Calculated properties

Calculations on α-Zr (+2% biaxial strain in the (10-10) plane) with EAM (force field) (remark: without LO-TO splitting) yield a highest phonon wavenumber at q = 0 (without LO–TO splitting) of 182 1/cm.

Calculations on NiPSc (F-43m) with MACE-MPA-0 (machine-learned potential) (remark: without LO-TO splitting) yield a highest phonon wavenumber at q = 0 (without LO–TO splitting) of 291 1/cm.

With r2SCAN, we obtain for ordered Zn0.5Cd0.5Te (P-4m2) (+1.2% biaxial strain in the (001) plane) (remark: without LO-TO splitting) a highest phonon wavenumber at q = 0 (without LO–TO splitting) of 165 1/cm.

Calculations on 1T-HfSe2 (-0.8% uniaxial strain along [11-20]) with PET-MAD-S 1.6+D3(BJ) (machine-learned potential) (remark: without LO-TO splitting) yield a highest phonon wavenumber at q = 0 (without LO–TO splitting) of 233 1/cm.

Calculations on ordered W0.5Mo0.5Te2 (P-6m2) with r2SCAN+rVV10 (remark: without LO-TO splitting) yield a highest phonon wavenumber at q = 0 (without LO–TO splitting) of 292 1/cm.

With MACE-MPA-0 (machine-learned potential), we obtain for SSeSn3Te (P3m1) (remark: without LO-TO splitting) a highest phonon wavenumber at q = 0 (without LO–TO splitting) of 193 1/cm.

With SevenNet-l3i5 (machine-learned potential), we obtain for Li2CuAl3O6 (C2/m) (remark: without LO-TO splitting) a highest phonon wavenumber at q = 0 (without LO–TO splitting) of 716 1/cm.

Calculations on MoN3W2 (Amm2) with MACE-MPA-0 (machine-learned potential) (remark: without LO-TO splitting) yield a highest phonon wavenumber at q = 0 (without LO–TO splitting) of 584 1/cm.

Calculations on Hf5N6Zr (P2/m) with PET-MAD-S 1.6 (machine-learned potential) (remark: without LO-TO splitting) yield a highest phonon wavenumber at q = 0 (without LO–TO splitting) of 515 1/cm.

Calculations on AgAl2Cu (R3m) with PET-OMat-S (machine-learned potential) (remark: without LO-TO splitting) yield a highest phonon wavenumber at q = 0 (without LO–TO splitting) of 324 1/cm.

Calculations on AlB4P5 (R3m) with PET-MAD-S 1.6 (machine-learned potential) (remark: without LO-TO splitting) yield a highest phonon wavenumber at q = 0 (without LO–TO splitting) of 785 1/cm.

With MACE-MPA-0 (machine-learned potential), we obtain for O7Sc3Ta (C2221) (remark: without LO-TO splitting) a highest phonon wavenumber at q = 0 (without LO–TO splitting) of 921 1/cm.

Calculations on NaNbO3 (Amm2) with SevenNet-l3i5 (machine-learned potential) (remark: without LO-TO splitting) yield a highest phonon wavenumber at q = 0 (without LO–TO splitting) of 630 1/cm.

Calculations on AlCuO6Sn2 (R3) with MACE-MPA-0 (machine-learned potential) (remark: without LO-TO splitting) yield a highest phonon wavenumber at q = 0 (without LO–TO splitting) of 612 1/cm.

With SevenNet-0 (machine-learned potential), we obtain for Br3CdRb (P63/mmc) (remark: without LO-TO splitting) a highest phonon wavenumber at q = 0 (without LO–TO splitting) of 168 1/cm.

With MACE-MPA-0+D3(BJ) (machine-learned potential), we obtain for In2CrO6 (P-31m) (-3% uniaxial strain along [0001]) (remark: without LO-TO splitting) a highest phonon wavenumber at q = 0 (without LO–TO splitting) of 581 1/cm.

With PBEsol, we obtain for Ge5Si (Imm2) (-0.5% biaxial strain in the (001) plane) (remark: without LO-TO splitting) a highest phonon wavenumber at q = 0 (without LO–TO splitting) of 392 1/cm.

With PBEsol, we obtain for ZnGaPS (R3m) (-1.5% biaxial strain in the (0001) plane) (remark: without LO-TO splitting) a highest phonon wavenumber at q = 0 (without LO–TO splitting) of 383 1/cm.

Calculations on rutile F2Mg (P42/mnm) (-4.5% uniaxial strain along [100], other dimensions held) with SevenNet-0 (machine-learned potential) (remark: without LO-TO splitting) yield a highest phonon wavenumber at q = 0 (without LO–TO splitting) of 505 1/cm. In the lab, unstrained F2Mg (P42/mnm) shows a highest zone-centre phonon of 515 cm⁻¹ (polarized Raman scattering at room temperature).

With PBE, we obtain for hexagonal close-packed Ir (remark: without LO-TO splitting) a highest phonon wavenumber at q = 0 (without LO–TO splitting) of 199 1/cm.

Calculations on ordered AlP0.25As0.75 (Cm) with PBEsol (remark: without LO-TO splitting) yield a highest phonon wavenumber at q = 0 (without LO–TO splitting) of 404 1/cm.

Calculations on RuPtNiSi6 (P3m1) with PET-OMat-S (machine-learned potential) (remark: without LO-TO splitting) yield a highest phonon wavenumber at q = 0 (without LO–TO splitting) of 359 1/cm.

With PBEsol, we obtain for B2NP (R3m) (remark: without LO-TO splitting) a highest phonon wavenumber at q = 0 (without LO–TO splitting) of 986 1/cm.

With MACE-MPA-0 (machine-learned potential), we obtain for ZrSi4C5 (P3m1) (remark: without LO-TO splitting) a highest phonon wavenumber at q = 0 (without LO–TO splitting) of 815 1/cm.